polar orthorhombic (Pca21) HfO2 with Pr on 12.5% of the cation sites and compensating vacancies on 3.12% of the O sites, stress-free, one quasi-random Hf28Pr4O62 cell
functional: r2SCAN+rVV10
remark: not checked against measurements; the polar phase is strongly distorted
a-axis lattice constant: 5.234 Å
unit-cell dimension along the b axis: 5.095 Å
c: 5.147 Å

zinc- and hafnium-codoped wurtzite Al0.75Sc0.25N, with 8.33% and 8.33% of cation sites occupied, respectively, fully relaxed Al28Sc12Hf4Zn4N48 supercell, one special quasi-random structure
functional: DFT-PBEsol
remark: not checked against measurements
a-axis lattice constant: 3.289 Å
c: 4.995 Å

AlN, layered hexagonal, buckling suppressed by constraint, In dopant on 8.33% of cation sites, fully relaxed Al44In4N48 supercell, one special quasi-random structure
functional: r2SCAN+rVV10
remark: not checked against measurements
a-axis lattice constant: 3.323 Å
c: 4.232 Å

perovskite-phase SrTiO3 with La occupying 1 of the Sr sites and Al occupying 1 of the Ti sites in 4 formula units, most stable configuration found, (001)-oriented film, -2% epitaxial strain, P2 symmetry, pseudocubic a ≤ b
functional: DFT (LDA)
remark: not checked against measurements; for one orientation of the dopants
a-axis lattice constant: 3.749 Å
length of lattice vector b: 3.749 Å
lattice constant c: 3.906 Å
V per formula unit: 54.89 Å^3
⟨B–X–B⟩ angle (B = octahedral cation, X = bridging anion): 169.7 degrees

gallium- and yttrium-codoped wurtzite AlN, with 12.5% and 12.5% of cation sites occupied, respectively, fully relaxed Al36Ga6Y6N48 supercell, one special quasi-random structure
functional: DFT-HSE06
remark: not checked against measurements
a-axis lattice constant: 3.203 Å
c: 5.083 Å

rock-salt GaN co-doped with 4.17 at.% Ca and 4.17 at.% Hf (cation basis), fully relaxed Ga44Ca2Hf2N48 supercell, one special quasi-random structure
functional: DFT-r2SCAN
remark: not checked against measurements
a-axis lattice constant: 4.269 Å

Cr-doped zinc-blende AlN (50% of cations replaced), fully relaxed Al24Cr24N48 supercell, one special quasi-random structure
functional: DFT (LDA)
remark: not checked against measurements; an electronic state is unsure
a-axis lattice constant: 4.333 Å

zinc blende AlN with Sb on 25% of the cation sites, stress-free, one quasi-random Al36Sb12N48 cell
functional: DFT-PBEsol
remark: not checked against measurements
a-axis lattice constant: 4.566 Å

rock-salt AlN co-doped with 4.17 at.% Ca and 4.17 at.% Zr (cation basis), fully relaxed Al44Ca2Zr2N48 supercell, one special quasi-random structure
functional: r2SCAN+rVV10
remark: not checked against measurements
a-axis lattice constant: 4.108 Å

rutile TiO2 with 1 Ti replaced by B and 1 interstitial hydrogen in a supercell of 8 formula units, minimum-energy configuration among those examined, no residual stress, sp. gr. P1, rutile parent-cell axes (a ≤ b)
functional: DFT (LDA)
remark: not checked against measurements
a-axis lattice constant: 4.540 Å
length of lattice vector b: 4.641 Å
lattice constant c: 2.882 Å
V per formula unit: 30.36 Å^3
max. cell-angle deviation from 90°: 0.4 degrees

perovskite-phase SrTiO3 with Hf occupying 5 of the Ti sites in 8 formula units, P1, one SQS, σ_ij = 0, pseudocubic frame with a ≤ b ≤ c
functional: DFT (LDA)
remark: not checked against measurements
a-axis lattice constant: 3.965 Å
length of lattice vector b: 3.975 Å
lattice constant c: 3.977 Å
V per formula unit: 62.68 Å^3
⟨B–X–B⟩ angle (B = octahedral cation, X = bridging anion): 160.3 degrees
max. cell-angle deviation from 90°: 0.1 degrees

SnCuLi2 in F-43m, cubic
functional: DFT-PBEsol
cell parameter a: 6.211 Å
lab value: a = 6.279 Å (powder X-ray diffraction)

wurtzite GaN with Sc on 16.7% of the cation sites, (0001) film at -2% biaxial strain, one quasi-random Ga40Sc8N48 cell
functional: r2SCAN+rVV10
remark: not checked against measurements
a-axis lattice constant: 3.170 Å
c: 5.272 Å

rock salt Al0.67Sc0.33N with Hf on 12.5% of the cation sites and compensating vacancies on 4.17% of the cation sites, stress-free, one quasi-random Al24Sc16Hf6N48 cell
functional: DFT-PBEsol
remark: not checked against measurements
a-axis lattice constant: 4.289 Å

perovskite-phase SrHfO3 with Ga occupying 1 of the Hf sites and F occupying 1 of the O sites in 8 formula units, lowest-energy configuration found, zero stress, space group P1, pseudocubic axes with a ≤ b ≤ c
functional: DFT-PBEsol
remark: not checked against measurements
a-axis lattice constant: 4.047 Å
length of lattice vector b: 4.048 Å
lattice constant c: 4.070 Å
V per formula unit: 66.68 Å^3
⟨B–X–B⟩ angle (B = octahedral cation, X = bridging anion): 157.2 degrees
max. cell-angle deviation from 90°: 0.3 degrees

zinc blende ZnO with Na on 16.7% of the cation sites and Al on 16.7% of the cation sites, stress-free, one quasi-random Zn32Na8Al8O48 cell
functional: r2SCAN+rVV10
remark: not checked against measurements
a-axis lattice constant: 4.559 Å